| compound | symmetry | system | measured | functional | remark | result |
|---|---|---|---|---|---|---|
| zincblende indium(III) antimonide | F-43m, No. 216 | N atom occupying a Sb lattice site, sublattice concentration 1/16 | - | PET-OMAD-S (machine-learned potential) | - | substitutional energy 1.3 eV |
| orthorhombic Ir₄V₂Ti₂ScY | C222, No. 21 | - | - | MACE-MPA-0 (machine-learned potential) | doubtful: it relaxed to a cell whose proportions differ from the given one's by over 8% | polycrystalline shear modulus in the Voigt-Reuss-Hill approximation 37.57 GPa; modulus of elasticity (Hill average) 103.5 GPa; max. Γ phonon freq. (computed cell) 291.9 cm⁻¹; mixing enthalpy with respect to I-4m2 YTiVIr₂ and I-4m2 ScTiVIr₂ 0.271 meV atom⁻¹; Poisson's ratio (Hill) 0.378; polycrystalline longitudinal sound velocity 4.378 km s⁻¹ |
| monoclinic gallium tantalate | C2/m, No. 12 | (110) slab, 10.8 Å slab | bulk GaTaO4 (P2/c): band gap 4.61 eV (powder, diffuse reflectance) | WC | - | calculated bandgap 3.7 eV |
| cubic Mn₂Rh₆B (manganese rhodium boride) | Fm-3m, No. 225 | - | - | DFT-PBEsol | - | magnetic moment per atom 0.8 Bohr magnetons per atom |
| hexagonal Hf₆GeAs₂ | P-62m, No. 189 | - | - | DFT-PBEsol | - | ΔEf -0.8 eV atom⁻¹ |
| monoclinic ScCuSe₂ (scandium copper selenide) | P2/m, No. 10 | - | - | DFT (LDA) | - | ΔEf -1.2 eV atom⁻¹ |
| Hf2Pt9Zn | P4/mmm | Au substituting for Pt (site 2 of 4), 1 in 18 | - | DFT-HSE06 | - | substitutional energy 0.8 eV |
| güggenite (Cu₂MgO₃) | - | - | - | MN15-L | - | DOS near EF (about ±0.4 eV) 0.336 states/eV per atom |